Calculated properties

When Ni₉Al₂Ge [P3̄m1] is calculated with SevenNet-l3i5 (machine-learned potential), the E_form is -0.41 eV atom⁻¹.
When the ScGaO₃(001) surface [Pnma] (10.0 Å thick) is calculated with r2SCAN, the electron affinity is 3.23 eV.
When B2 ScCu [Pm3̄m] is calculated with PBE, the electronic density of states near the Fermi level (within about 0.4 eV) is 0.840 states/eV per atom.
We ran r2SCAN on Cu_{Ni} in B2 NiGa [Pm3̄m] (1 out of 16) and found that its electronic density of states near the Fermi level (within about 0.4 eV) is 0.410 states/eV per atom.
We ran r2SCAN on LaYAl₆ [P6̄m2] and found that its electronic density of states near the Fermi level (within about 0.4 eV) is 0.293 states/eV per atom and its largest normal-mode wavenumber at the simulation cell's Brillouin-zone center is 337.3 cm⁻¹.
When a sheet of HfTe2 [P63mc] (1 layer) is calculated with PET-OMat-S (machine-learned potential) (remark: doubtful: it includes the strain energy of another functional's geometry), the E_form is -0.82 eV atom⁻¹.
We ran PBE+D3(BJ) on the (112̄0) surface plane of Ca₂N (dicalcium nitride) [R3̄m] (9.0 Å thick) and found that its WF is 2.35 eV. Measurements on Ca2N (R-3m) find a work function of 3.5 eV (photoemission).
When HfZrTiN₃ [Imm2] is calculated with SevenNet-l3i5 (machine-learned potential), the minimum optical phonon frequency ω_min at the Γ point (imaginary modes negative) is 128.8 cm⁻¹.